Calculated properties

LuSeF in P63/mmc; HSE06; calculated bandgap energy: 2.92 eV
monoclinic LiC2O2 in C2/m, ε_biax = +2% in the (010) plane, all other strains zero; HISS; calculated bandgap energy: 4.23 eV
orthorhombic CuC2N3 in Cmcm, under biaxial strain of +1% in the (001) plane; rVV10; calculated bandgap energy: 2.10 eV
open-framework Si (Si24) in Cmcm, -0.8% uniaxial strain along [010]; BEEF-vdW; calculated bandgap energy: 0.63 eV [experiment: unstrained Si (open-framework Si24, Cmcm): band gap = 1.3 eV (quasidirect)]
triclinic Al2ZnSeTe3 in P1, ε = -2.25% along [001], all other strain components zero; LDA; calculated bandgap energy: 1.46 eV
Zn4SSe2Te in C2/m; HSE06; calculated bandgap energy: 0.00 eV
powellite (MoCaO4), ε = +2% along [001], all other strain components zero; DD-r²SCANH; calculated bandgap energy: 6.15 eV [experiment: unstrained MoCaO4 (I41/a): band gap = 3.87 eV (powder, optical band gap)]
rhombohedral Al4P3As in R3m, at p = 2 GPa; HSE06; calculated bandgap energy: 1.97 eV
monoclinic W2NbVC2 in Pm, in the unit cell of TaNbW2C2; r²SCAN+rVV10; calculated bandgap energy: 0.00 eV
NH4At in Imm2; PBEsol+D3; calculated bandgap energy: 3.38 eV
orthorhombic AgIn3La2S8 in Imm2; HISS; calculated bandgap energy: 1.46 eV
tetragonal AuPtZr4 in P4/mmm; PBEsol; calculated bandgap energy: 0.00 eV
tetragonal InZn3O4 in I-42m; HSE06; calculated bandgap energy: 0.00 eV
orthorhombic AgHSe in Aem2, under biaxial strain of +2% in the (100) plane; HSE06+D3(BJ) (remark: doubtful: it relaxed to a cell whose proportions differ from the given one's by over 8%); calculated bandgap energy: 1.99 eV
zinc blende CdSe in F-43m, uniaxial [110] strain of +1%; HSE06; calculated bandgap energy: 1.47 eV [experiment: unstrained CdSe (sphalerite, F-43m): band gap = 1.7 eV (300 K, direct)]
tetragonal SnGeO4 in I-4m2; BLYP; calculated bandgap energy: 1.40 eV
FePt2Ni in P4/mmm, +1% biaxial strain in the (001) plane, other dimensions held; HSE06; calculated bandgap energy: 0.00 eV
monoclinic SnLi2GeSe4 in Cm; HSE06; calculated bandgap energy: 2.10 eV
trigonal As2O3 in P31c; HSE06; calculated bandgap energy: 4.07 eV [experiment: As2O3 (monoclinic, P21/c): band gap = 4.0 eV]
orthorhombic AlGaPSb in Pmm2, ε_biax = +3% in the (010) plane, all other strains zero; WC; calculated bandgap energy: 0.00 eV
AlB2-type CrB2; LDA; calculated bandgap energy: 0.00 eV [experiment: band gap = 0 eV (a metal, no gap)]
tetragonal AlNi4Rh2Ge5 in I4/mmm; HSE06; calculated bandgap energy: 0.00 eV
tetragonal InAuRa2O4 in P4/mmm, ε_biax = +1.5% in the (110) plane, all other strains zero; B3PW91; calculated bandgap energy: 2.77 eV
Pt3GeSi2 in Cm, on the lattice of Pt3PdSi2; HSE06; calculated bandgap energy: 0.00 eV
monoclinic AuS in C2/m, under biaxial strain of -1.5% in the (100) plane; MS1; calculated bandgap energy: 1.01 eV
Na2CdSnTe4 in I-4; PBEsol; calculated bandgap energy: 1.11 eV
trigonal ZnLiCsF6 in P312, in the unit cell of CsLiHgF6; r²SCAN+D3(BJ)-ATM; calculated bandgap energy: 0.00 eV
wurtzite AlN, [0001], [1-100] shear strain component = +0.75%; PBE0; calculated bandgap energy: 6.50 eV [experiment: unstrained AlN (wurtzite, P63mc): band gap = 6.2 eV (298 K)]
cubic Zr3GeO8 in P-43m, in the unit cell of Zr3SnO8; LDA; calculated bandgap energy: 3.92 eV
monoclinic WTi in P21/m; PBEsol; calculated bandgap energy: 0.00 eV
4H-SiC, under biaxial strain of -3.6% in the (0001) plane; rSCAN; calculated bandgap energy: 2.28 eV [experiment: unstrained SiC (4H polytype, P63mc): band gap = 3.26 eV]
tetragonal AlBN2 in P-4m2, ε_biax = +2% in the (001) plane, all other strains zero; HSE06; calculated bandgap energy: 4.03 eV